{"compound": "ordered W0.5Mo0.5Se2", "space_group": "P-3m1, no. 164", "system": "neutral Se_{Mo} center, 36-atom simulation cell, with respect to the elemental phases", "method": "PBE+D3(BJ)", "energy of formation [eV]": 4.89}
{"compound": "ordered Sn0.5Si0.5O2 (100)", "space_group": "Pmn2_1, no. 31", "system": "6.0 Å thick film", "method": "RPBE", "theoretical E_gap [eV]": 1.23}
{"compound": "ordered Hf0.5Zr0.5In (010)", "space_group": "P2_1/m, no. 11", "system": "10.2 Å thick film", "method": "PBEsol", "theoretical E_gap [eV]": 0.00}
{"compound": "SnSi3CGe3 (010)", "space_group": "Cm, no. 8", "system": "5.7 Å thick film", "method": "PBEsol", "work function [eV]": 4.81}
{"compound": "HfWN2 (10-10)", "space_group": "P-3m1, no. 164", "system": "7.6 Å thick film", "method": "PBE", "work function [eV]": 3.40}
{"compound": "C2Si (11-20)", "space_group": "P3m1, no. 156", "system": "7.3 Å thick film", "method": "WC", "work function [eV]": 4.82}
{"compound": "CdZn3SeSTe2", "space_group": "Cm, no. 8", "method": "PBE0@PBE", "theoretical E_gap [eV]": 2.13}
{"compound": "Cs2Li2SiO4", "space_group": "P-1, no. 2", "method": "PBE", "a-axis lattice constant [Å]": 5.598, "cell parameter along the b axis [Å]": 5.802, "cell parameter along the c axis [Å]": 9.518, "mass density [g/cc]": 4.120, "mean NN distance [Å]": 2.020, "average nearest-neighbor distance around Li (CN = 4) [Å]": 2.016, "lab value": "a = 5.581 Å (powder, Guinier-Simon X-ray diffraction, on the paper's own axes)"}